Formula & Symmetry & Case & experimental value & Theory & Remark & Result \\
\hline
Ga$_{6}$PAs$_{3}$Sb$_{2}$ & C222 & - & - & r²SCAN & - & cell parameter a 5.792 Å; b lattice parameter 17.33 Å; cell parameter along the c axis 5.787 Å \\
BaCoO$_{3}$ & Cmcm & - & - & HSE06 & - & magnetic moment 0.6 μB per atom \\
Zn4In4PO9 & Cm & far pair & - & PBEsol+U & - & net spin magnetic moment per cell 1.998 μB; largest local spin magnetic moment μ$_{spin}$ 0.330 μB \\
chalcopyrite MgSiP$_{2}$ & - & Rh$_{\mathrm{Si}}$ defect, 1 in 10 & undoped MgSiP2 (chalcopyrite, I-42d): band gap = 2.34 eV (UV-vis-NIR transmittance) & DD-RSH-CAM & - & calculated largest eigenvalue gap in the neighborhood of the Fermi level 0.577 eV; calculated energy of the lowest unoccupied state relative to the highest occupied state 0.000 eV; net spin magnetic moment per cell 1 μB; largest local spin magnetic moment μ$_{spin}$ 0.447 μB \\
ZrNiAl & P-62m & Hf substituting for Zr, 1 in 9 & - & r²SCAN & - & near-Fermi-level density of states (DOS, window half-width ≈ 0.4 eV) 0.493 states/eV per atom \\
In$_{2}$SnTe & I-42d & In$_{\mathrm{Sn}}^{×}$ defect, 32-atom cell & - & r²SCAN & doubtful: the moment doesn't fit the electron count, so bands are partly filled on this k-mesh & net spin magnetic moment per cell 0.753 μB; largest local spin magnetic moment μ$_{spin}$ 0.079 μB \\
LuHCl & - & F$_{\mathrm{H}}$ defect in a sheet, 1 in 8 & - & SevenNet-0 (machine-learned potential) & - & energy of substitution -3.7 eV \\
TlNbOF$_{4}$ & C2 & - & - & HISS & - & calculated band gap 5.3 eV \\
D019 Ti$_{3}$Sn & - & Cd$_{\mathrm{Sn}}$ defect, 1 in 6 & - & r²SCAN & - & near-Fermi-level density of states (DOS, window half-width ≈ 0.4 eV) 1.072 states/eV per atom \\
Fe5Ni7 & C2/m & (100) surface, 10.5 Å film & - & r²SCAN & - & surface energy σ 2.5 J/m² \\
La$_{2}$NiSn$_{4}$ (110) surface & Amm2 & 4.8 Å film & - & HSE06 & - & calculated band gap 0.0 eV \\
Pb$_{4}$Sn$_{3}$S$_{7}$ & Imm2 & S$_{\mathrm{Pb}}^{×}$ defect (site 3 of 4), 28-atom cell & - & r²SCAN & - & average displacement of first-nearest-neighbor atoms away from the defect site 0.086 Å; largest displacement of a host atom 0.319 Å \\
Sc$_{3}$GaO$_{6}$ & Cmc2$_{1}$ & Al$_{\mathrm{Ga}}$ defect, 1 in 4 & - & DD-RSH-CAM & - & calculated largest eigenvalue gap in the neighborhood of the Fermi level 7.262 eV; calculated energy of the lowest unoccupied state relative to the highest occupied state 7.262 eV \\
KTlTe2 & I4/mcm & As substituting for Te, 1 in 16 & - & r²SCAN & - & cell parameter a 8.692 Å; cell parameter along the c axis 7.515 Å; average nearest-neighbor distance at the 2-coordinate dopant site 2.712 Å; volume change per atom -0.899 % \\
InGa$_{5}$AsSb$_{5}$ & P2 & V$_{\mathrm{Ga}}^{×}$ defect (site 1 of 3), 24-atom cell & - & r²SCAN+D4 & - & calculated energy of the lowest unoccupied state relative to the highest occupied state 0.000 eV \\
Mo₂SSeTe₂ & Pm & neutral S antisite on the Mo site (S(Mo)) (next to 1 S, 1 Se and 4 Te), 36 atoms/cell & - & r²SCAN+rVV10 & - & net spin magnetic moment per cell 0.000 μB; largest local spin magnetic moment μ$_{spin}$ 0.206 μB \\
CsVAsPS$_{7}$ & P1 & - & - & PET-OMat-S (machine-learned potential) & - & bulk elastic modulus 11 GPa \\
Sr$_{4}$TeS$_{3}$ & Pm-3m & - & - & GGA-PBEsol & - & average high-frequency dielectric constant 5.253; static refractive index n(0) averaged over directions 2.292; optical birefringence (extraordinary minus ordinary) 0.000 \\
Sr$_{3}$BeN$_{2}$O (110) surface & P4/mmm & 7.9 Å film & - & HSE06 & - & electron affinity (EA) 1.6 eV \\
Ta$_{5}$Mo (100) surface & C2/m & 14.7 Å film & - & MVS & - & electron work function 3.7 eV \\
Y$_{4}$BiTe$_{3}$ (100) surface & I4/mmm & 12.2 Å film & - & GGA-PBEsol & - & surface energy σ 0.4 J/m² \\
SrMgRh$_{2}$Ge$_{2}$ & P4mm & Ga$_{\mathrm{Ge}}$ defect (site 1 of 2), 1 in 8 & - & MACE-MPA-0 (machine-learned potential) & - & energy of substitution 0.2 eV \\
MnFe$_{3}$PdNi & Pm & Au$_{\mathrm{Pd}}$ defect, 1 in 6 & - & LDA & doubtful: a reported test of magnetic order or of stability may not show what is said of it & net spin magnetic moment per cell 72.71 μB; largest local spin magnetic moment μ$_{spin}$ 3.040 μB \\
Y8Ge5Te & I-4 & - & - & MGGAC & - & near-Fermi-level density of states (DOS, window half-width ≈ 0.4 eV) 0.678 states/eV per atom \\
I$_{6}$Li$_{2}$Pd & P-31m & 2D sheet, 1 monolayer & - & SCAN & - & electron affinity (EA) 5.3 eV \\
BaAgSn & P213 & (001) surface, 7.3 Å film & - & HISS & - & electron affinity (EA) 2.2 eV \\
Na$_{2}$LiRhH$_{6}$ (110) surface & Fm-3m & 5.1 Å film & - & r²SCAN & - & electron affinity (EA) 1.8 eV \\
CsCl-type TmCd & Pm-3m & - & - & r²SCAN & - & magnetic moment 0.8 μB per atom \\
Y$_{2}$Sc$_{3}$InN$_{6}$ & Pm & V$_{\mathrm{Sc}}^{×}$ defect (site 1 of 3), 24-atom cell & - & LAK & doubtful: the moment doesn't fit the electron count, so bands are partly filled on this k-mesh & calculated largest eigenvalue gap in the neighborhood of the Fermi level 1.153 eV; calculated energy of the lowest unoccupied state relative to the highest occupied state 0.000 eV \\
Zr$_{2}$TaSe$_{5}$Te & P1 & Ta$_{\mathrm{i}}^{×}$ defect, 36-atom cell & - & r²SCAN+D3(BJ) & - & near-Fermi-level density of states (DOS, window half-width ≈ 0.4 eV) 0.410 states/eV per atom \\
MgPd$_{6}$Ag$_{5}$ (010) surface & Cmmm & 12.0 Å film & - & HSE06 & doubtful & electron work function 4.7 eV \\
ScRuRh2B & P4/mmm & - & - & BEEF-vdW & - & near-Fermi-level density of states (DOS, window half-width ≈ 0.4 eV) 0.638 states/eV per atom \\